{"compound": "MoGe (0 0 1) surface", "space_group": "P213, no. 198", "system": "film 10.0 angstroms in thickness", "method": "PBEsol", "work function [eV]": 4.31}
{"compound": "PbSnSTe", "space_group": "R3m", "system": "(11-20) surface, 4.3 Å film", "method": "r2SCAN+rVV10", "ionization potential [eV]": 4.84}
{"compound": "Sc3InN4", "space_group": "P2/c, no. 13", "system": "Al dopant on an In site, sublattice concentration 1/4", "method": "r2SCAN", "lattice constant a [Å]": 5.519, "lattice constant b [Å]": 6.393, "lattice constant c [Å]": 5.541, "mean distance from the doped site to its 6 nearest neighbours [Å]": 2.194, "change in volume per atom [%]": -2.121}
{"compound": "beta-Si3N4 (0001) surface", "space_group": "P63/m, no. 176", "system": "film 7.3 angstroms in thickness", "method": "PBEsol", "remark": "doubtful: it includes the strain energy of another functional's geometry", "surface energy [J/m²]": 3.01, "measured": "Si3N4 (phase not stated): mean surface energy = 1.8 J/m² (powder, clean, not oxidised)"}
{"compound": "CdS (10-10) surface", "space_group": "P63/mmc, no. 194", "system": "film 9.9 angstroms in thickness", "method": "LDA", "ionization potential [eV]": 5.87, "measured": "CdS (P63mc): ionisation energy = 7.26 eV (photoemission)"}
{"compound": "ZrSnSe2Te2", "space_group": "Pm, no. 6", "system": "isolated sheet, 2-layer stack", "method": "PBE+D3(BJ)", "mean distance to the nearest neighbour [Å]": 2.756, "height between the outermost atoms [Å]": 9.951, "mean spacing of the layers [Å]": 6.500}
{"compound": "Pt2Si3", "space_group": "P63/mmc", "system": "(0001) surface, 12.1 Å film", "method": "PBEsol", "density of states within about 0.2 eV of the Fermi level [states/eV per atom]": 0.304}
{"compound": "W3SiGe5", "space_group": "Fmm2, no. 42", "method": "MACE-MPA-0 (machine-learned potential)", "remark": "without LO-TO splitting", "highest zone-center phonon frequency [cm⁻¹]": 299}
{"compound": "Ru2Pt", "space_group": "R32", "system": "Au substituting for Ru (next to 6 Pt and 6 Ru), 1 in 16", "method": "r2SCAN", "lattice constant a [Å]": 4.750, "lattice constant c [Å]": 13.18, "mean distance from the doped site to its 12 nearest neighbours [Å]": 2.769, "change in volume per atom [%]": 1.278}
{"compound": "TiSSe", "space_group": "P3m1", "system": "sheet, 5 layers", "method": "PBE+D3(BJ)", "density of states within about 0.2 eV of the Fermi level [states/eV per atom]": 0.246}
{"compound": "In3P2Sb (1 0 0) surface", "space_group": "Imm2, no. 44", "system": "film 8.6 angstroms in thickness", "method": "PBEsol", "mean distance to the nearest neighbour [Å]": 2.571, "distance between the film's outermost nuclei [Å]": 7.422, "shortest distance between two atoms [Å]": 2.514}
{"compound": "ZrTiNbN3", "space_group": "P3m1", "system": "(11-20) surface, 9.3 Å film", "method": "r2SCAN", "calculated band gap [eV]": 0.00}
{"compound": "MgZn4O5", "space_group": "Cm, no. 8", "system": "F dopant on an O site (site 1 of 5), sublattice concentration 1/15", "method": "PBE+D3", "calculated widest gap near the Fermi level [eV]": 1.079, "calculated gap between filled and empty levels [eV]": 0.000, "measured": "Mg0.2Zn0.8O (wurtzite, P63mc): band gap = 3.58 eV (film, 300 K, UV-Vis transmittance and reflectance)"}
{"compound": "TaNbAsP (0 1 0) surface", "space_group": "Imm2, no. 44", "system": "film 3.4 angstroms in thickness", "method": "PBEsol", "surface energy [J/m²]": 2.11}
{"compound": "Ni3Fe", "space_group": "I4/mmm, no. 139", "system": "Au dopant on a Ni site (site 1 of 2), sublattice concentration 1/24", "method": "r2SCAN+rVV10", "density of states within about 0.4 eV of the Fermi level [states/eV per atom]": 0.746, "spin polarisation near the Fermi level [%]": -62.89, "net spin moment of the cell [μB]": 39.69, "largest spin moment on one atom [μB]": 3.097}
{"compound": "La2TeSO2", "space_group": "Aem2", "method": "PBE", "mean distance from Te to its nearest neighbour [Å]": 2.473}
{"compound": "chalcopyrite AgGaS2", "space_group": "I-42d", "system": "(110) surface, 4.0 Å film", "method": "HSE06@PBE", "electron affinity [eV]": 3.43}
{"compound": "Mg4CdO5", "space_group": "Immm, no. 71", "method": "SevenNet-0 (machine-learned potential)", "formation energy [eV per atom]": -2.34}
{"compound": "PI3", "space_group": "R-3", "method": "PET-OMAD-S+D3(BJ) (machine-learned potential)", "elastic constant C44 [GPa]": 12.15, "Poisson's ratio (Hill average)": 0.215}
{"compound": "YInAlN3", "space_group": "P3m1, no. 156", "system": "neutral N vacancy (next to 3 Al and 3 Y), 24-atom supercell, referenced to the pure elements", "method": "PET-OMat-S (machine-learned potential)", "formation energy [eV]": 3.73}
{"compound": "TiO2 (10-11) surface", "space_group": "P6222, no. 180", "system": "film 7.8 angstroms in thickness", "method": "LAK", "remark": "doubtful: it includes the strain energy of another functional's geometry", "surface energy [J/m²]": 0.34, "measured": "TiO2 (rutile, P42/mnm): mean surface energy = 2.2 J/m² (calorimetry)"}
{"compound": "LiGaS2 (1 0 0) surface", "space_group": "Pmn21, no. 31", "system": "film 13.3 angstroms in thickness", "method": "PBEsol", "surface energy [J/m²]": 0.39}
{"compound": "TaNbN2 (1 0 0) surface", "space_group": "Imm2, no. 44", "system": "film 8.9 angstroms in thickness", "method": "PBE", "surface energy [J/m²]": 2.96}
{"compound": "TaN", "space_group": "P-62m, no. 189", "method": "RPBE", "density of states within about 0.4 eV of the Fermi level [states/eV per atom]": 0.114}